{"formula": "IrPtNi2Al4", "sg": "I4mm", "case": "+3% uniaxial strain along [110]", "xc": "TM", "theoretical energy band gap [eV]": 0.0}
{"formula": "Sr2Cu2Al", "sg": "R-3m", "case": "+1.2% biaxial strain in the (0001) plane", "xc": "HSEsol", "theoretical energy band gap [eV]": 0.0}
{"formula": "AgGaP2Se6", "sg": "P-31c", "case": "-0.5% biaxial strain in the (0001) plane", "xc": "rev-vdW-DF2", "theoretical energy band gap [eV]": 0.4, "experiment": "unstrained AgGaP2Se6 (β, trigonal): band gap = 1.91 eV"}
{"formula": "Pd3NiAu2", "sg": "P4/mmm, No. 123", "case": "spins ferromagnetic", "xc": "MS-PBEl", "D(E) averaged from about 0.4 eV below to about 0.4 eV above EF [states/eV per atom]": 0.737, "DOS spin polarization near EF [%]": -36.11, "largest on-site spin moment [μ_B]": 1.087}
{"formula": "YRh2GeP", "sg": "I4mm", "xc": "OFR2", "theoretical energy band gap [eV]": 0.0}
{"formula": "ordered Si0.125Ge0.875", "sg": "P-4m2, No. 115", "case": "at 4.5 GPa", "xc": "GGA-PBEsol", "remark": "doubtful: the gap is so narrow that the bands may be inverted", "electron band mass [mₑ]": 0.25}
{"formula": "CsMnBr3", "sg": "P63/mmc, No. 194", "case": "+2% biaxial strain in the (0001) plane", "xc": "vdW-DF-C09", "remark": "not the ground state", "magnetic moment [μ_B/atom]": 1.0}
{"formula": "Ti2SiGeO8", "sg": "I-4m2", "case": "on the lattice of Zr2SiGeO8", "xc": "HSE06 hybrid DFT", "theoretical energy band gap [eV]": 3.7}
{"formula": "C18H12", "sg": "C2/c", "xc": "HISS", "theoretical energy band gap [eV]": 3.4, "experiment": "optical gap = 3.3 eV (20 K, transmission EELS)"}
{"formula": "LaH2I", "sg": "R-3m, No. 166", "xc": "r2SCAN+D3(BJ)", "remark": "doubtful: two programs disagree under rev-vdW-DF2", "harmonic mean of the directional hole effective masses [mₑ]": 1.456}
{"formula": "CdSc2SnO6", "sg": "R3, No. 146", "xc": "HSE06 hybrid DFT", "remark": "doubtful: it includes the strain energy of another functional's geometry", "formation energy from the elements [eV atom⁻¹]": -2.6}
{"formula": "ordered TiS0.5Se1.5", "sg": "P2/m, No. 10", "xc": "TM", "remark": "doubtful: it includes the strain energy of another functional's geometry", "E − E(Pmm2 ordering) [meV per atom]": -5.504}
{"formula": "NaCrSe2", "sg": "R-3m, No. 166", "xc": "GGA-PBEsol", "cell volume per atom [Å³/atom]": 20, "experiment": "volume = 20.34 Å³/atom (4 K, diffraction)"}
{"formula": "CrS", "sg": "P63/mmc, No. 194", "case": "+2.4% biaxial strain in the (0001) plane", "xc": "HSE06 hybrid DFT", "magnetic moment [μ_B/atom]": 0.0}
{"formula": "LaTlInYSe4", "sg": "P2/m, No. 10", "xc": "PET-MAD-S 1.6 (machine-learned potential)", "remark": "without LO-TO splitting", "highest-frequency Γ mode without LO–TO splitting [1/cm]": 174}
{"formula": "Ni5AlSe2", "sg": "I4/mmm, No. 139", "case": "+2.25% biaxial strain in the (001) plane", "xc": "HSE06+D3(BJ)", "theoretical energy band gap [eV]": 0.0}